DFT results

formula  case  method  calculated minimum direct band gap [eV]  reciprocal of the direction-averaged inverse hole effective mass [m_e]  total energy per atom referenced to zero strain [meV atom⁻¹]  average of the two in-plane principal stresses (tension taken as positive) [GPa]  experiment
trirutile-type magnesium tantalate  (001)-plane biaxial strain: -4.5%  HSE06  4.885  1.661  54.29  -17.64  unstrained MgTa2O6 (P42/mnm): band gap 4.28 eV (absorption edge in optical transmission)